Simulation summary

MgNiO2 in C2/m / DFT-PBE (remark: doubtful) / average volume per atom: 9.4 Å^3/atom
ilmenite-type MnSnO3 in R-3, at 3 GPa / rigid-ion Morse (force field) / average volume per atom: 11.9 Å^3/atom; vs measured: MnSnO3 (R-3) at ambient pressure: volume 12.02 Å³/atom (diffraction)
TiTa in Pm-3m / DFT-PBEsol / average volume per atom: 16.9 Å^3/atom
GaAl2AsSb2 in P3m1 / DFT-PBE / average volume per atom: 27.8 Å^3/atom
AuInSn in P3m1 / PET-OMat-S (machine-learned potential) (remark: doubtful: it relaxed to a cell whose proportions differ from the given one's by over 8%) / average volume per atom: 25.5 Å^3/atom
PbCdSSe in R3m, uniaxially strained by +2% along [0001] / revTPSS / average volume per atom: 24.6 Å^3/atom
SnSi2Ge3 in P3m1, uniaxially strained by +2.4% along [1-100] / GFN1-xTB (tight binding) / average volume per atom: 25.0 Å^3/atom
Co4GeSi3 in R3 / MACE-MPA-0 (machine-learned potential) / average volume per atom: 11.1 Å^3/atom
CaCNSb in R3m, at 0.5 gigapascals / MACE-MPA-0 (machine-learned potential) / average volume per atom: 21.6 Å^3/atom
Pt3Cu in Pmmm, at 7.5 gigapascals / PET-MAD-S 1.6 (machine-learned potential) / average volume per atom: 14.1 Å^3/atom
PdPtSbAs in P3m1 / PET-MAD-S 1.6 (machine-learned potential) / average volume per atom: 19.3 Å^3/atom
Mo2S3Te in P3m1, uniaxially strained by +0.75% along [0001] / PET-OMat-S+D3(BJ) (machine-learned potential) / average volume per atom: 19.0 Å^3/atom
Nb2CoNiSi2 in R-3m / DFT-PBEsol / average volume per atom: 15.0 Å^3/atom
InScAl2N4 in P3m1, +2% (10-10) biaxial strain / rVV10 / average volume per atom: 13.4 Å^3/atom
TiAgAl2 in P3m1 / DFT-PBE / average volume per atom: 16.8 Å^3/atom
Ba3SrSn4O12 in Pmm2, uniaxially strained by -1.2% along [100] / DFT-PBEsol / average volume per atom: 13.8 Å^3/atom